{"compound": "AlCdSbSe", "space_group": "No. 31", "method": "HSE06", "calculated Eg (direct) [eV]": 1.48}
{"compound": "Th₃B₂C₃", "space_group": "No. 10", "method": "r²SCAN", "phonon-limited resistivity at room temperature along the most conductive direction (r2SCAN) [μΩ-cm]": 33.27}
{"compound": "Ag₄Cu₅", "space_group": "No. 139", "method": "r2SCAN, with independent particles", "extinction coefficient κ of the film at a wavelength of 248 nm": 1.71, "optical constant n of the film at a wavelength of 248 nm": 1.38}
{"compound": "Ga₂InN₃", "space_group": "No. 36", "method": "r2SCAN, from the elastic constants", "longitudinal elastic wave velocity of the polycrystalline aggregate [km s⁻¹]": 6.76, "S-wave velocity VS of the polycrystalline aggregate [km s⁻¹]": 3.73, "Debye temperature θD calculated from elastic constants [K]": 531}
{"compound": "TbTeBr", "space_group": "No. 59", "method": "r²SCAN", "crystal density [g/cm^3]": 5.56, "ΔE vs. competing phases [meV atom⁻¹]": 16}
{"compound": "C14 Zn₂Mg", "method": "r2SCAN+rVV10", "bulk modulus K [GPa]": 78, "experiment": "bulk modulus = 60.2 GPa (single crystal, Hill average of measured single-crystal elastic constants)"}
{"compound": "CrIn₃O₆", "space_group": "No. 148", "method": "r2SCAN+U", "bulk modulus K [GPa]": 179}
{"compound": "Ni3RhSi4", "space_group": "Pm", "method": "G0W0 from r2SCAN", "excited-electron lifetime at 2 eV from one-shot GW [fs]": 9.9, "λ_IMFP of electrons at an energy of 2 eV (G0W0) [nm]": 6.1, "λ_IMFP of electrons at an energy of 5 eV (G0W0) [nm]": 1.9, "τh at 2 eV (G₀W₀) [fs]": 9.4, "hole λ_inel (2 eV, G₀W₀) [nm]": 1.2}